ordered Sc0.5Al0.5BN2 (P3m1, #156) was studied in PBE+D3(BJ), where its volume equals 10.2 Å³ per atom.

ordered As2Se0.5S0.5 (Pc, #7) (under 3 GPa) was studied in rev-vdW-DF2, where its volume equals 20.3 Å³ per atom.

Cu2O3 (Pn-3m, #224) was studied in DFT (r2SCAN), where its volume equals 10.0 Å³ per atom.

Within DFT (PBEsol), Se3W (P21/c, #14) is found to have a volume of 28.6 Å³ per atom.

Within DFT (r2SCAN), MoO6Re (Imma, #74) (under 4.5 GPa) is found to have a volume of 13.3 Å³ per atom.

RhRu11 (Amm2, #38) ((010) plane strained biaxially by +2.4%) was studied in r2SCAN+D3(BJ), where its volume equals 13.8 Å³ per atom.

Within PBEsol+D3(BJ)-ATM, AlCu (P-6m2, #187) is found to have a volume of 12.8 Å³ per atom. Experimentally, AlCu (C2/m) has a volume of 14.03 Å³/atom (diffraction).

Within DFT (PBE), Ge2NiPd (Pmn21, #31) is found to have a volume of 15.4 Å³ per atom.